Q: What does TM give for trigonal Sr3Ag2Zn2P4 [P-3m1, No. 164]?
A: The calculated band gap is 0.00 eV.

Task: estimate the r2SCAN+D3(BJ)-ATM result for triclinic C7H5Br2NO2 [P-1, No. 2] (at 2 GPa).
Answer: calculated band gap 2.77 eV

Q: What does MACE-MPA-0 (machine-learned potential) give for Nb7Ru [Im-3m] (remark: without LO-TO splitting)?
A: The highest phonon wavenumber at q = 0 (without LO–TO splitting) is 218 cm-1.

Q: What does DFT (r2SCAN) give for tetragonal BeHgSi2As4 [I-4, No. 82]?
A: The calculated band gap is 1.33 eV.

Task: estimate the r2SCAN+rVV10 result for monoclinic VPtS3Se [Pm, No. 6].
Answer: V/N 19.2 A^3/atom

Q: What does TASK give for rhombohedral In2Al3NP4 [R3m, No. 160]?
A: The m_h* (harmonic average over directions) is 0.342 m_0.

Experiment gives unstrained Li14P2N6O3 (P-3) a = 5.688, c = 8.085 Å (powder X-ray diffraction).
Q: What does DFT (r2SCAN) give for trigonal Li14P2N6O3 [P-3, No. 147] (-2.4% biaxial strain in the (0001) plane)?
A: The unit-cell parameter a is 5.490 Å, the lattice constant c is 8.063 Å, the density ρ is 2.297 g/cm^3, the mean NN distance is 1.832 Å, the minimum first-shell distance around O is 1.753 Å and the distance from oxygen to the furthest atom in its first coordination sphere is 2.000 Å.

Task: estimate the PET-MAD-S 1.6 (machine-learned potential) result for tetragonal Cs2PdZnBr6 [I4/mmm, No. 139] (remark: without LO-TO splitting).
Answer: highest phonon wavenumber at q = 0 (without LO–TO splitting) 321 cm-1

Q: What does DFT (PBEsol) give for orthorhombic AgAu2Pb [Cmc21, No. 36] (-1.5% biaxial strain in the (100) plane)?
A: The calculated band gap is 0.00 eV.

Task: estimate the DFT (PBEsol) result for hexagonal Ti4PbC2Se [P-6m2, No. 187].
Answer: V/N 14.1 A^3/atom

Q: What does MACE-MPA-0 (machine-learned potential) give for rhombohedral CsErS2 [R-3m, No. 166]?
A: The heat of formation is -1.84 eV per atom.

Task: estimate the hybrid DFT (HSE06) result for tetragonal Y2AuPd3 [P4mm, No. 99] (+1% uniaxial strain along [100]).
Answer: elastic strain energy 0.419 meV atom⁻¹ and σ_uniaxial (tensile > 0) 0.643 GPa

Task: estimate the DFT (r2SCAN) result for rhombohedral S (+2.25% biaxial strain in the (0001) plane).
Answer: m_h* (harmonic average over directions) 2.804 m_0

Q: What does r2SCAN+rVV10 give for monoclinic HfTa2CrC4 [C2/m, No. 12]?
A: The near-Fermi-level density of states (DOS, window half-width ≈ 0.2 eV) is 0.171 states/eV per atom, the spin polarisation of the electronic states near the Fermi level is -44.81 % and the highest spin moment of any atom is 2.400 μB.

Task: estimate the DFT (r2SCAN) result for tetragonal AuAlS2 [I-42d, No. 122].
Answer: m_h* (harmonic average over directions) 0.800 m_0

Task: estimate the HSE06+D3 result for MoF6 [Im-3m] (at 6 GPa).
Answer: calculated lowest direct bandgap 6.198 eV, C11 150.2 GPa, C12 11.22 GPa and C44 -10.27 GPa

Q: What does DFT (r2SCAN) give for orthorhombic Ru2Co2Ni3 [Cmmm, No. 65]?
A: The density ρ is 9.943 g/cm^3, the mean NN distance is 2.406 Å, the unit-cell parameter a is 3.857 Å, the lattice constant b is 17.21 Å, the lattice constant c is 2.495 Å and the average distance from the Ru site to its 12 nearest neighbors is 2.592 Å.

Q: What does DFT (PBEsol) give for TiVIr6 [P-6m2] (at 5 GPa)?
A: The near-Fermi-level density of states (DOS, window half-width ≈ 0.2 eV) is 0.590 states/eV per atom.

Q: What does PET-OMAD-S (machine-learned potential) give for tetragonal V3Mo4 [I4/mmm, No. 139] (+1.5% biaxial strain in the (110) plane)?
A: The elastic strain energy is 5.201 meV atom⁻¹ and the mean in-plane stress (negative in compression) is 3.820 GPa.

Q: What does WC give for tetragonal BaMgSbH [P4/nmm, No. 129]?
A: The calculated band gap is 0.67 eV.

Task: estimate the HSEsol result for RbLiH2Br2Cl2 [C2] (+2.4% uniaxial strain along [010]).
Answer: calculated band gap 5.57 eV

Q: What does OFR2 give for NbMoS4 [R3m] (remark: doubtful: the average over energy may be far from the value at the Fermi level itself, and can even change the other way)?
A: The near-Fermi-level density of states (DOS, window half-width ≈ 0.2 eV) is 0.456 states/eV per atom.

Task: estimate the PET-MAD-S 1.6 (machine-learned potential) result for LaYSn2Sb2O12 [P31m] (+1.5% biaxial strain in the (0001) plane).
Answer: V/N 14.0 A^3/atom

Task: estimate the GFN1-xTB (tight binding) result for rhombohedral B3N2As [R32, No. 155] (-0.75% biaxial strain in the (0001) plane) (remark: doubtful: it relaxed to a cell whose proportions differ from the given one's by over 8%).
Answer: elastic strain energy 1.756 meV atom⁻¹ and mean in-plane stress (negative in compression) -3.165 GPa